## SrAgPb (P-62m)
hybrid DFT (HSE06) results
volume: 28.8 Å³/atom

## PtCo5Ni4 (P3m1)
SevenNet-0 (machine-learned potential) results
volume: 11.6 Å³/atom

## ordered Mg0.5Hg0.5Te (Pmn21, orthorhombic), -1.5% [010] uniaxial strain
DFT-PBEsol results
volume: 33.7 Å³/atom

## CO2 (P42/mnm, tetragonal), at p = 2 GPa
DFT (LDA) results
volume: 11.1 Å³/atom
measured: CO2 (Pa-3) at ambient pressure: volume 14.82 Å³/atom (150 K, diffraction)

## Cl2Rb (I4/mmm, tetragonal), (110) in-plane biaxial strain of +3%
DFT (r2SCAN) results
volume: 37.5 Å³/atom

## AlCu2Y2 (Cmmm, orthorhombic)
DFT-PBEsol results
volume: 19.7 Å³/atom

## S5Se2TeZr4 (Cm, monoclinic)
optB88-vdW results
volume: 25.0 Å³/atom

## FeO3Sc (P4mm, tetragonal)
LDA+U results
volume: 11.6 Å³/atom

## NiSi2Ta (Cmcm, orthorhombic)
DFT (r2SCAN) results
volume: 13.6 Å³/atom

## CaCl6SbTl (P312, trigonal)
PET-OMat-S (machine-learned potential) results
volume: 34.1 Å³/atom

## B3N4Sb (Cm, monoclinic)
PET-OMat-S (machine-learned potential) results
volume: 10.1 Å³/atom

## Ba3Cu2Mg2Sb4 (P-3m1, trigonal)
PBE0 results
volume: 30.5 Å³/atom

## Al7AsSb6 (I-4m2, tetragonal)
DFT (r2SCAN) results
volume: 28.5 Å³/atom

## Ge4Lu3Sc (Cm, monoclinic), (010) in-plane biaxial strain of +2%
DFT (r2SCAN) results
volume: 21.1 Å³/atom

## tetragonal LaVO4 (I41/amd)
DFT (r2SCAN) results
volume: 15.2 Å³/atom
measured: LaVO4 (P21/c): volume 13.90 Å³/atom (293 K, diffraction)

## Au2Bi2SbSn (Cm, monoclinic), at p = 2 GPa
PET-OMAD-S (machine-learned potential) results
remark: doubtful
volume: 26.1 Å³/atom

## GeMn2Rh3 (P-3m1, trigonal), at p = 6 GPa
DFT (r2SCAN) results
volume: 13.4 Å³/atom

## PtSnSr (P213, cubic)
DFT-PBEsol results
volume: 27.9 Å³/atom
measured: PtSnSr (Pnma): volume 23.97 Å³/atom (diffraction)

## Ba2BiO6Sc (R-3, rhombohedral)
MACE-MPA-0 (machine-learned potential) results
volume: 15.3 Å³/atom

## Zr3InN (Pm-3m), -3% uniaxial strain along [001]
DFT (LDA) results
volume: 17.4 Å³/atom

## AlRu7 (Fm-3m, cubic)
OFR2 results
volume: 13.5 Å³/atom

## HfN (P63/mmc), -1.5% uniaxial strain along [0001]
DFT (r2SCAN) results
volume: 11.5 Å³/atom
measured: unstrained HfN (Fm-3m): volume 11.53 Å³/atom (diffraction)

## Ge3Nb2 (C2/m, monoclinic)
PET-OMat-S (machine-learned potential) results
volume: 17.0 Å³/atom

## CdIn2O6Si (R3, rhombohedral), +4.5% [0001] uniaxial strain
DFT-PBEsol results
volume: 11.5 Å³/atom

## CaIn4Nb2 (I4/mmm, tetragonal)
DFT-PBEsol results
volume: 21.7 Å³/atom

## CoFe3Ni4 (P4/mmm, tetragonal)
PET-OMat-S (machine-learned potential) results
volume: 11.1 Å³/atom

## Au2CaSn7 (I4/mmm, tetragonal), +1.5% [001] uniaxial strain
hybrid DFT (HSE06) results
volume: 26.3 Å³/atom

## GeN8Si2Sn3 (Cm, monoclinic), at p = 10 GPa
DFT (LDA) results
volume: 10.2 Å³/atom

## Co4Cu3 (I4/mmm, tetragonal)
DFT-PBEsol results
volume: 10.8 Å³/atom

## Cd3HgZn4Se8 (R3m), at 4.5 GPa
DFT-PBEsol results
volume: 23.7 Å³/atom

## isoferroplatinum (FePt3)
DFT-PBEsol results
remark: not the ground state
volume: 14.3 Å³/atom
measured: volume 14.42 Å³/atom (diffraction)

## CuNiO2 (I4122, tetragonal), (100) in-plane biaxial strain of +3%
PET-MAD-S 1.6 (machine-learned potential) results
volume: 10.3 Å³/atom